First-principles data

HISS predicts that Y2OS2 (P4/nmm) has a calculated E_g^dir of 0.911 eV.

optPBE-vdW gives ordered In0.2Al0.8As0.2Sb0.8 (Imm2) (keeping the GaAl4AsSb4 lattice) a calculated E_g^dir of 1.120 eV.

r²SCAN+D3(BJ) gives C6H8O2 (C2/c) (pressurized to 2 GPa) a calculated E_g^dir of 2.780 eV.

DFT-HSE06 gives Cl6K2NaY (R-3) a calculated E_g^dir of 6.741 eV and an optical transition energy (median) of 11.15 eV.

DFT-HSE06 gives BaAu2O2 (I41/amd) a calculated E_g^dir of 2.686 eV.

DFT-HSE06 gives Ga4AlP3Sb2 (Imm2) a calculated E_g^dir of 1.188 eV.

r²SCAN+D3(BJ)-ATM gives thoreaulite (O6SnTa2) (uniaxial strain ε = -2% along [010]) a calculated E_g^dir of 2.402 eV.

DFT-r2SCAN predicts that orthorhombic inverse perovskite OSiSr3 (shear strain of +4.5% between the [010] and [001] directions) has a calculated E_g^dir of 0.573 eV. Measurements on unstrained OSiSr3 (Pnma) find a band gap of 0.84 eV (powder, diffuse reflectance).

PBEsol+D3(BJ) gives Ag2Se3Si (Cmc21) a calculated E_g^dir of 0.714 eV.

HSE03 gives Li2Se2Sr (P-3m1) a calculated E_g^dir of 4.024 eV and a hole eff. mass (directional harmonic avg.) of 0.522 m_e.

sX-LDA gives ZnIn2GeO6 (R3) a calculated E_g^dir of 3.681 eV.

evGW0@PBEsol predicts that BiBr6Cs2In (Fm-3m) ((001) in-plane biaxial strain of +1%) has a calculated E_g^dir of 1.773 eV.

r²SCAN0 gives C9H8BrNO (P-1) (pressurized to 4 GPa) a calculated E_g^dir of 4.831 eV.

DFT-HSE06 predicts that As4BIn4P (Imm2) has a calculated E_g^dir of 0.440 eV.

DFT (LDA) gives platinum(II) sulfide (P42/m) ((100) in-plane biaxial strain of -2%) (remark: doubtful: the gap is so narrow that the bands may be crossed or inverted) a calculated E_g^dir of 0.113 eV. As measured, unstrained PtS (P42/mmc) has a band gap of 0.64 eV (thermal gap).

DFT-r2SCAN gives BaBi2MgOSr2 (I4mm) a calculated E_g^dir of 0.426 eV.

MGGAC predicts that GeO2Sr2Te2 (C2/m) has a calculated E_g^dir of 1.409 eV.

DFT-HSE06 gives Al3In2N8Y3 (P2/m) (keeping the Y3Sc3In2N8 lattice) a calculated E_g^dir of 2.633 eV.

DFT-HSE06 predicts that CsIBr6 (P-1) has a calculated E_g^dir of 2.790 eV.

DSH gives CH8AsN3O4 (P21/c) (at 4 GPa) a calculated E_g^dir of 8.010 eV.

DFT-HSE06 predicts that Sr2CN2H2 (P-3m1) has a calculated E_g^dir of 4.787 eV, a hole eff. mass (directional harmonic avg.) of 1.276 m_e, a Hill shear modulus of 17.83 GPa, an isotropic Young's modulus in the Voigt–Reuss–Hill (VRH) scheme of 47.57 GPa, a C11 of 77.85 GPa and a C12 of 26.21 GPa.

DFT-r2SCAN gives AuInGeS4 (I-4) a calculated E_g^dir of 1.394 eV.

GW (G0W0 from r²SCAN) gives Sb4Ta2O11 (P-1) a calculated E_g^dir of 4.061 eV.

r²SCANh predicts that C5H5ClIN (P21/m) (uniaxial strain ε = -0.75% along [001]) has a calculated E_g^dir of 3.045 eV.

rev-vdW-DF2 predicts that 1T-Lu2CCl2 (P-3m1) has a calculated E_g^dir of 0.966 eV.

DFT-HSE06 gives alpha-uranium(VI) oxide (P-3m1) a calculated E_g^dir of 3.413 eV. In the lab, UO3 (P21) shows a band gap of 2.17 eV (experimental value quoted from Idriss).

DFT-r2SCAN predicts that ordered In0.5Al0.5Te (I4/mcm) (C2/c before relaxation) has a calculated E_g^dir of 0.230 eV.

DFT-PBEsol gives potassium trisulfide (Cmc21) (uniaxial strain ε = +2.4% along [100]) a calculated E_g^dir of 1.297 eV.

N12 gives C9H4Cl3IO (P-1) (pressurized to 1.5 GPa) a calculated E_g^dir of 3.405 eV.

HSE06+D3(BJ) gives C8H14O4 (P1) (+0.5% biaxial strain in the (010) plane) a calculated E_g^dir of 6.901 eV and a hole eff. mass (directional harmonic avg.) of 3.001 m_e.

DFT-r2SCAN predicts that AsOsP (P2/m) has a calculated E_g^dir of 1.089 eV.

PBEsol+SOC predicts that a two-dimensional (2D) nanosheet of cadmium fluoride has a calculated E_g^dir of 3.800 eV.